PBEsol+SOC run on cubic InP [F-43m] finished: volume = 25.4 Å³/atom [observed: volume 25.41 Å³/atom (diffraction)]
PET-MAD-S 1.6 (machine-learned potential) run on α-LiAlO2 [R-3m], at 4.5 GPa finished: volume = 7.7 Å³/atom [observed: LiAlO2 (P41212) at ambient pressure: volume 10.52 Å³/atom (diffraction)]
DFT-PBE run on SrMg2N2 [P-3m1], -0.8% biaxial strain in the (0001) plane (remark: doubtful: the cell isn't fully relaxed) finished: volume = 14.9 Å³/atom
DFT-PBE run on MoRu2 [I4/mmm] finished: volume = 14.6 Å³/atom
PET-OMat-S+D3(BJ) (machine-learned potential) run on wurtzite MgSe, -1% biaxial strain in the (0001) plane finished: volume = 25.6 Å³/atom
BKS (force field) run on beta-cristobalite SiO2 [I-42d], +1.5% biaxial strain in the (001) plane (remark: doubtful) finished: volume = 17.1 Å³/atom [observed: unstrained SiO2 (P3121): volume 12.58 Å³/atom (diffraction)]
DFT-r2SCAN run on rutile-type RhO2, at 1.5 GPa finished: volume = 10.3 Å³/atom
DFT-PBE run on antifluorite Li2S [Fm-3m] finished: volume = 15.6 Å³/atom [observed: volume 15.62 Å³/atom (diffraction)]
DFT-r2SCAN run on LiNO3 [R-3c] finished: volume = 9.3 Å³/atom
PET-MAD-S 1.6 (machine-learned potential) run on W [Im-3m] finished: volume = 15.9 Å³/atom [observed: volume 15.85 Å³/atom (diffraction)]
DFT-PBE run on B2 CoAl [Pm-3m], +0.8% biaxial strain in the (001) plane finished: volume = 11.7 Å³/atom
DFT (LDA) run on rutile GeO2 [P4_2/mnm], started as Pnnm finished: volume = 9.1 Å³/atom [observed: volume 9.23 Å³/atom (diffraction)]
DFT-PBEsol run on marcasite FeS2, +3% uniaxial strain along [001] finished: volume = 13.2 Å³/atom [observed: unstrained FeS2 (Pnnm): volume 13.61 Å³/atom (diffraction)]
DFT-PBEsol run on rock-salt TaC [Fm-3m], -0.8% biaxial strain in the (001) plane finished: volume = 10.8 Å³/atom [observed: unstrained TaC (Fm-3m): volume 11.04 Å³/atom (diffraction)]
DFT-PBEsol run on ScAlN2 [P4/nmm], +1.6% biaxial strain in the (001) plane finished: volume = 10.1 Å³/atom
DFT-PBEsol run on OsSe2 [P42/mnm] finished: volume = 20.0 Å³/atom [observed: OsSe2 (Pa-3): volume 17.52 Å³/atom (diffraction)]
DFT (LDA) run on zinc-blende ZnS, +1.5% biaxial strain in the (001) plane finished: volume = 18.7 Å³/atom [observed: unstrained ZnS (F-43m): volume 20.51 Å³/atom (diffraction)]
DFT (LDA) run on B6As [R-3m] finished: volume = 8.9 Å³/atom
DFT-PBEsol run on L10 TiGa [P4/mmm] finished: volume = 15.1 Å³/atom
DFT-PBEsol run on Al4SbAs3 [I-42m] finished: volume = 24.4 Å³/atom
PBE+D3 run on Ge2SiC [P-4m2], -3% uniaxial strain along [001] finished: volume = 16.5 Å³/atom
Stillinger-Weber (force field) run on Hg4Se3S [P-43m] finished: volume = 27.4 Å³/atom
PET-OMAD-S (machine-learned potential) run on NbIr3 [Pm-3m] finished: volume = 14.6 Å³/atom [observed: volume 14.75 Å³/atom (diffraction)]
DFT-PBEsol run on VFeSb [F-43m], at 4 GPa finished: volume = 15.3 Å³/atom
PET-MAD-S 1.6+D3(BJ) (machine-learned potential) run on ZrSiC2 [R3m], at 20 GPa finished: volume = 12.0 Å³/atom
DFT-r2SCAN run on B1 NaBr, -1% uniaxial strain along [001] finished: volume = 25.9 Å³/atom [observed: unstrained NaBr (Fm-3m): volume 26.65 Å³/atom (305 K, diffraction)]
rSCAN run on rock-salt LaP [Fm-3m] finished: volume = 27.9 Å³/atom [observed: volume 27.34 Å³/atom (diffraction)]
DFT-PBEsol run on In3GaAs4 [P-4m2] finished: volume = 26.8 Å³/atom
DFT-r2SCAN run on fluorite-type CoSi2, +1.5% uniaxial strain along [001] finished: volume = 12.6 Å³/atom [observed: unstrained CoSi2 (Fm-3m): volume 12.87 Å³/atom (diffraction)]
DFT-PBE run on wurtzite InN finished: volume = 16.0 Å³/atom [observed: volume 15.39 Å³/atom (diffraction)]
DFT-PBEsol run on RhPtAl2 [P4/mmm] finished: volume = 13.7 Å³/atom
PET-OMAD-S (machine-learned potential) run on La4P3Te [Pm-3m] finished: volume = 28.5 Å³/atom